First-principles data

When ZrTi2Se5Te (P3m1, trigonal) (-3% (0001) biaxial strain) is calculated with r2SCAN+rVV10, the V/N is 23.2 Å³ per atom.
When Sn3V2Se10 (P-3m1, trigonal) (at a pressure of 8 GPa) is calculated with r2SCAN+D3(BJ), the V/N is 20.7 Å³ per atom.
We ran DFT-PBEsol on VCsN2 (Fd-3m, cubic) and found that its V/N is 17.8 Å³ per atom.
We ran PET-OMat-S (machine-learned potential) on Pd3AgCu4In4 (P3m1) and found that its V/N is 16.4 Å³ per atom.
We ran DFT-PBEsol on Al3PAs2 (I-4m2, tetragonal) and found that its V/N is 22.1 Å³ per atom.
We ran DFT-PBEsol on H8N2ClF (F-43m) (at 7.5 GPa) and found that its V/N is 6.5 Å³ per atom.
When Pt3ReY2Si4 (P-4m2, tetragonal) (+1.5% (001) biaxial strain) is calculated with DFT-PBEsol, the V/N is 17.1 Å³ per atom.
Experiment gives unstrained HgO (Pnma) a volume of 16.07 Å³/atom (diffraction). We ran rev-vdW-DF2 on montroydite (HgO) (uniaxial strain ∥ [100]: +0.75%) and found that its V/N is 16.7 Å³ per atom.